Simulation summary

A neutral Pb vacancy (site 2 of 4) in Pb4Sn2Se5Te (space group P3m1) (36-atom cell) was studied in DD-PBE0, where its calculated widest gap near the Fermi level equals 0.312 eV.
Within r2SCAN+rVV10, a neutral O interstitial (O(i)) in AcLiSbH (space group P3m1, no. 156) (32-atom cell) is found to have a calculated widest gap near the Fermi level of 1.562 eV and a calculated gap between filled and empty levels of 1.562 eV.
Within HISS, strontium palladium telluride (SrPdTe) (space group P63/mmc, no. 194) is found to have a calculated widest gap near the Fermi level of 0.802 eV and a calculated gap between filled and empty levels of 0.802 eV.
Within HSE06, Tl substituting for Cd in Cd2HgO3 (space group R-3m) (1 in 8) is found to have a calculated widest gap near the Fermi level of 0.566 eV and a calculated gap between filled and empty levels of 0.000 eV.
Within rVV10, a Nb dopant on a Sb site (Nb(Sb)) in tellurantimony (antimony telluride) (1 in 14) is found to have a calculated widest gap near the Fermi level of 0.209 eV and a calculated gap between filled and empty levels of 0.000 eV. In the lab, undoped Sb2Te3 (rhombohedral, R-3m) shows a band gap of 0.3 eV.
A Ba dopant on a Sr site (Ba(Sr)) in Sr2AsI (space group R-3m, no. 166) (1 in 14) was studied in HSE06, where its calculated widest gap near the Fermi level equals 2.184 eV and its calculated gap between filled and empty levels equals 2.184 eV.
Ge2Si (space group C2, no. 5) was studied in HSE06, where its calculated widest gap near the Fermi level equals 1.281 eV and its calculated gap between filled and empty levels equals 1.281 eV.
Within PBE0, monoclinic H2CdO2 is found to have a calculated widest gap near the Fermi level of 4.163 eV and a calculated gap between filled and empty levels of 4.163 eV. When H2CdO2 (P-3m1) is measured, the band gap is 4.45 eV (nanostructure, 40 nm, optical absorption).